Within r2SCAN meta-GGA, Ti7Ru9Sn4 (space group I-4) is found to have a mean atomic volume of 15.4 A^3/atom. Within r2SCAN+U, triclinic CoKRb2F6 (space group P-1, no. 2) is found to have a mean atomic volume of 17.2 A^3/atom. Within r2SCAN meta-GGA, orthorhombic CoWP (space group Pnma, no. 62) is found to have a mean atomic volume of 11.9 A^3/atom. Within DFT (PBE), Li2Be5H12 (space group C2) is found to have a mean atomic volume of 8.4 A^3/atom. Within r2SCAN+rVV10, orthorhombic AuCsS (space group Pmma, no. 51) is found to have a mean atomic volume of 32.5 A^3/atom. monoclinic CaCO3·6H2O (space group C2/c, no. 15) was studied in r2SCAN+rVV10, where its mean atomic volume equals 7.8 A^3/atom. As measured, it has a volume of 8.24 Å³/atom (253 K, diffraction). Within r2SCAN meta-GGA, PdCu4Zn2Sn (space group R3m) is found to have a mean atomic volume of 13.7 A^3/atom. orthorhombic manganous oxide (MnO) (space group Cmc21, no. 36) was studied in HSE06 hybrid DFT, where its mean atomic volume equals 13.1 A^3/atom. In experiments on MnO (Fm-3m), the volume is 11.02 Å³/atom (diffraction).